Simulation summary

Crystal, Space group, System, Theory, Remark, Result, observed
Ga2 In1 P3, P3m1, -, GLLB-SC, -, calculated smallest direct gap 1.817 eV, -
Al2 Ca1 O4, P2_1/m, -, B1WC, -, calculated smallest direct gap 6.654 eV, -
Au1 S2 Y1, R-3m, -, r2SCAN meta-GGA, -, calculated smallest direct gap 2.846 eV, -
Rb3NaI4, Cmmm, -, r2SCAN meta-GGA, -, calculated smallest direct gap 4.264 eV, -
At3 Cs1 Rb2, P-3m1, "+1% equibiaxial strain in (0001), other strain components zero", DSH, -, calculated smallest direct gap 5.471 eV, -
Se1 Te2, P6_3mc, pressure: 6 GPa, HSE06+D3(BJ), doubtful: the gap is so narrow that the bands may be crossed or inverted, calculated smallest direct gap 0.284 eV, -
H1 N1 Ti1, F-43m, lattice fixed to that of ZrNH, SCAN, -, calculated smallest direct gap 0.798 eV, -
chalcopyrite ZnSiP2, -, -, HSE06 hybrid DFT, -, calculated smallest direct gap 2.003 eV, "smallest direct gap 2.96 eV (300 K, electroreflectance)"
Br1 C3 N1, P2_1/m, pressure: 2 GPa, HSE06+D3, -, calculated smallest direct gap 4.588 eV, -
Cd1 K1 Na1 S4 Sn1, I-4, -, vdW-DF-cx, doubtful: it relaxed to a cell whose proportions differ from the given one's by over 8%, calculated smallest direct gap 1.859 eV, -
sphalerite ZnTe, -, "-1.5% equibiaxial strain in (001), other strain components zero", HSE06 hybrid DFT, -, calculated smallest direct gap 2.390 eV, unstrained ZnTe (F-43m): band gap 2.26 eV
Li2O, Fm-3m, +3% uniaxial strain along [111], HSE06@PBE, -, calculated smallest direct gap 6.905 eV, -
Bi1 Li1 Sr1, P-6m2, -, evGW0@r2SCAN, -, calculated smallest direct gap 1.304 eV, -
Ge2 S1 Se3 Sn2, R3m, -, HSE06 hybrid DFT, -, calculated smallest direct gap 0.492 eV; hole mass (harmonic mean over directions) 0.274 m_e, -
Ga2 Na2 O1 Se3, C2, under uniaxial strain of +1% in the [010] direction, DFT (PBEsol), -, calculated smallest direct gap 1.890 eV, -
Hg1 S2 Sn1, C2, -, HSE06 hybrid DFT, -, calculated smallest direct gap 1.226 eV; hole mass (harmonic mean over directions) 0.383 m_e, -
HgAsP, R3m, -, HISS, -, calculated smallest direct gap 1.558 eV, -
Al2 O8 Si2 Sr1, P-3, lattice fixed to that of BaAl2Si2O8, DFT (PBEsol), -, calculated smallest direct gap 4.706 eV, -
Mg1 S2 Zn1, Pmn2_1, -, HSE06 hybrid DFT, -, calculated smallest direct gap 3.775 eV, -
kesterite Cu2ZnGeTe4, -, -, HISS+SOC, -, calculated smallest direct gap 0.981 eV, -
Au1 C2 Li1, P-6m2, -, SOGGA, -, calculated smallest direct gap 1.330 eV, -
Cs4 Cu1 O2 Rb1 Se1, P4/mmm, -, DD-r2SCANH+SOC, -, calculated smallest direct gap 3.290 eV, -
Cu1 Li1 Se1, F-43m, -, HSE06 hybrid DFT, -, calculated smallest direct gap 1.720 eV, -
Al1 Au1 Ti1, F-43m, lattice fixed to that of HfAuAl, HSE06 hybrid DFT, -, calculated smallest direct gap 1.169 eV, -
YSc3O8, Cm, "+1.6% biaxial strain in the (010) plane, other dimensions held", r2SCAN+D3(BJ)-ATM, -, calculated smallest direct gap 3.957 eV, -
Ca1 Ge1 Te2, R-3m, pressure: 4 GPa, r2SCAN0, -, calculated smallest direct gap 2.630 eV, -
orthorhombic LaYO3, Pnma, -, GW (G0W0@HSE06), -, calculated smallest direct gap 6.993 eV, -
Li1 O4 Rb1 W1, I-4, -3.6% axial strain along [001] at fixed cross-section, r2SCAN meta-GGA, -, calculated smallest direct gap 5.703 eV, -
B1 Se1, R-3m, pressure: 1 GPa, N12, -, calculated smallest direct gap 2.875 eV, -
Cd1 S2 Sn1, C2/m, (001) in-plane biaxial strain of +2.4%, r2SCAN+SOC, doubtful: the gap is so narrow that the bands may be crossed or inverted, calculated smallest direct gap 0.774 eV, -
MgZnCdSnSe4, I-4, -, GW (G0W0@r2SCAN), -, calculated smallest direct gap 2.493 eV, -
NBrCl, P-1, "+2.4% biaxial strain in the (100) plane, other dimensions held", evGW@r2SCAN, -, calculated smallest direct gap 5.497 eV, -